Q: What does DFT (LDA) give for monoclinic CuIrTi2 (P21/m)?
A: The formation energy is -0.37 eV per atom.

Task: estimate the DFT-PBE result for monoclinic As2Ga3In3N4 (Cm).
Answer: formation energy -0.05 eV per atom

Q: What does DFT-PBE give for tetragonal CCd2Fe6N (P4/mmm)?
A: The formation energy is 0.07 eV per atom.

Q: What does MACE-MPA-0+D3(BJ) (machine-learned potential) give for Hf3Zr3Ti2O16 (C2)?
A: The formation energy is -3.56 eV per atom.

Task: estimate the optB88-vdW result for monoclinic GeHf5N8 (Pm).
Answer: formation energy -1.60 eV per atom

Q: What does DFT-PBEsol give for ZrGeSiN4 (Cm)?
A: The formation energy is -0.70 eV per atom.

Q: What does LAK give for trigonal BN4Sc3 (P3m1)?
A: The formation energy is -1.27 eV per atom.

Task: estimate the DFT (LDA) result for monoclinic Al3BiO6 (Cm) (remark: doubtful: it includes the strain energy of another functional's geometry).
Answer: formation energy -2.74 eV per atom

Q: What does DFT-PBEsol give for orthorhombic MgO3Si (Imm2)?
A: The formation energy is -2.69 eV per atom.
Measurements on MgO3Si (enstatite, Pbca) find a formation enthalpy of -1550 kJ/mol (298 K).

Task: estimate the DFT-PBE result for orthorhombic NbSi6Ta2 (C222).
Answer: formation energy -0.51 eV per atom

Task: estimate the vdW-DF-cx result for tetragonal CGe2Pb3 (I-4m2).
Answer: formation energy 0.82 eV per atom

Q: What does SevenNet-l3i5 (machine-learned potential) give for monoclinic HfO4Ti (Pc)?
A: The formation energy is -3.28 eV per atom.
Measurements on HfO4Ti (orthorhombic alpha-PbO2 type, disordered, Pbcn) find a formation enthalpy of -2034 kJ/mol (powder, 298 K, oxide-melt solution calorimetry with tabulated oxide enthalpies).

Q: What does DFT-r2SCAN give for monoclinic FeKTe2 (C2/c) (remark: doubtful: it includes the strain energy of another functional's geometry)?
A: The formation energy is -0.61 eV per atom.

Q: What does WC give for monoclinic AsGa4P2Sb (Cm) (remark: doubtful: it includes the strain energy of another functional's geometry)?
A: The formation energy is -0.27 eV per atom.

Q: What does DFT-PBEsol give for HfZr (P-6m2)?
A: The formation energy is -0.04 eV per atom.

Q: What does PET-OMat-S (machine-learned potential) give for orthorhombic Ge4Hf2NbTa (Pmmm)?
A: The formation energy is -0.28 eV per atom.

Task: estimate the PET-OMAD-S (machine-learned potential) result for In2GaP3 (P3m1).
Answer: formation energy -0.24 eV per atom

Task: estimate the PET-MAD-S 1.6 (machine-learned potential) result for rhombohedral CdPbS2 (R-3m).
Answer: formation energy -0.72 eV per atom

Task: estimate the DFT-PBEsol result for orthorhombic Br2HMgRb (Pmmm).
Answer: formation energy -1.24 eV per atom

Q: What does SCAN give for CuPt-ordered AsIn2Sb (R3m) (remark: doubtful: it includes the strain energy of another functional's geometry)?
A: The formation energy is -0.22 eV per atom.

Task: estimate the PBE+U result for Eu2TmTaO6 (Fm-3m).
Answer: formation energy -3.56 eV per atom

Task: estimate the MACE-MPA-0 (machine-learned potential) result for orthorhombic CaO6SrTi2 (Pmm2).
Answer: formation energy -3.27 eV per atom

Q: What does PET-OMat-S (machine-learned potential) give for hexagonal NV (P63/mmc)?
A: The formation energy is -1.10 eV per atom.
In experiments on NV (Fm-3m), the formation enthalpy is -52 kcal/mol (298 K).

Task: estimate the WC result for rhombohedral Se8Sn3Ti (R-3m) (remark: doubtful: it includes the strain energy of another functional's geometry).
Answer: formation energy -0.52 eV per atom

Task: estimate the PET-OMat-S (machine-learned potential) result for YNbMo4 (F-43m).
Answer: formation energy 0.09 eV per atom

Task: estimate the DFT (LDA) result for CoGe (F-43m).
Answer: formation energy 0.47 eV per atom

Task: estimate the optB88-vdW result for hexagonal C2NbSi (P63mc) (remark: doubtful: it includes the strain energy of another functional's geometry).
Answer: formation energy 0.07 eV per atom

Task: estimate the DFT-r2SCAN result for WTiRu2O8 (P2/m).
Answer: formation energy -1.92 eV per atom

Task: estimate the revTPSS result for PtZn (P63/mmc).
Answer: formation energy -0.15 eV per atom

Task: estimate the revPBE+D3(BJ) result for orthorhombic Bi4S3Te3 (Immm) (remark: doubtful: it includes the strain energy of another functional's geometry).
Answer: formation energy -0.11 eV per atom

Task: estimate the DFT-PBE result for orthorhombic Nb4Si5V2 (Ibam).
Answer: formation energy -0.64 eV per atom

Task: estimate the DFT-PBE result for monoclinic GaInO5Sn (P2/m).
Answer: formation energy -1.68 eV per atom